First-principles data

| formula | space group | experiment | functional | remark | total magnetic moment per atom [Bohr magnetons per atom] |
|---|---|---|---|---|---|
| Na₄SiS₄ | P4₂/nmc, no. 137 | - | DFT-PBE | - | 0.0 |
| In₆Ge₂OsO₈ | Fm3̄m, no. 225 | - | DFT-PBE | - | 0.0 |
| NaAuAs | P6₃/mmc, no. 194 | - | DFT-r2SCAN | - | 0.0 |
| GdCuGe | P6̄m2, no. 187 | - | DFT-r2SCAN | - | 2.5 |
| MgMnCrSe₃ | Cm, no. 8 | - | r2SCAN+rVV10 | - | 0.0 |
| CrRu₃Si₃Te | R3, no. 146 | - | DFT-r2SCAN | - | 0.0 |
| (C₄H₈S₂)(Br₂) | P1̄, no. 2 | - | r2SCAN+D4 | - | 0.0 |
| cubic TaC | - | - | DFT-PBE | - | 0.0 |
| hexagonal Fe₃Sn | - | net moment = 1.7 μB/atom (at 2 K, by SQUID magnetometry, on a single crystal) | DFT-r2SCAN | - | 2.0 |
| La₂MnSi₂H₂ | Cmcm, no. 63 | - | DFT-r2SCAN | - | 0.0 |
| MnGeO₃ ilmenite | - | - | r2SCAN+U | - | 0.0 |
| Ba₂CoSbO₆ | P6̄m2, no. 187 | - | r2SCAN+U | - | 0.0 |
| ZrMnPt₂ | Fm3̄m, no. 225 | - | DFT-r2SCAN | the magnetic order is undecided | 0.0 |
| Na₃CaCoFe₃O₈ | P4̄, no. 81 | - | DFT-r2SCAN | - | 0.1 |
| NaNbV₂O₈ | P2₁, no. 4 | - | r2SCAN+rVV10 | - | 0.0 |
| Na₄SnSe₄ | P4̄2m, no. 111 | - | r2SCAN+rVV10 | - | 0.0 |
| CsPbCl₃ | P1̄, no. 2 | - | r2SCAN+rVV10 | - | 0.0 |
| K₁₁Nd₂As₃ | P3̄m1, no. 164 | - | DFT-r2SCAN | 4f moments left out | 0.0 |
| Rb₂MgBr₄ | I4/mmm, no. 139 | - | DFT-r2SCAN | - | 0.0 |
| KTl₂GaF₆ | R3̄, no. 148 | - | DFT-PBEsol | - | 0.0 |
| Zr3Te2 | I4/mmm | - | r2SCAN+D4 | - | 0.0 |
| ThMnPdGe2 | I-4m2 | - | DFT-r2SCAN | - | 0.8 |
| TlSrO₂Cl | C2/m, no. 12 | - | DFT-r2SCAN | - | 0.0 |
| PdV₂S₄ | P1̄, no. 2 | - | DFT-r2SCAN | - | 0.0 |
| CaAgSn₂Te₄ | P4/mmm, no. 123 | - | r2SCAN+rVV10 | - | 0.0 |
| 1T-PdSe₂ | - | - | DFT-r2SCAN | - | 0.0 |
| Na₃Fe₄O₈ | P4̄, no. 81 | - | r2SCAN+U | - | 0.1 |
| NaMnSeS | Pmmn, no. 59 | - | DFT-r2SCAN | - | 0.0 |
| Mn₅O₆ | C2/m, no. 12 | - | DFT-r2SCAN | - | 0.5 |
| Bi2Mn3O9 | P2/m | - | r2SCAN+U | the magnetic order is undecided | 0.6 |
| NaLiGeS₃ | P2₁, no. 4 | - | r2SCAN+rVV10 | - | 0.0 |
| Na₂ZnS₂ | I4̄2d, no. 122 | - | r2SCAN+rVV10 | - | 0.0 |